Task: estimate the DFT-r2SCAN result for L12-ordered Pt3Co.
Answer: volume 14 A^3/atom
Measurements on it find a volume of 14.06 Å³/atom (diffraction).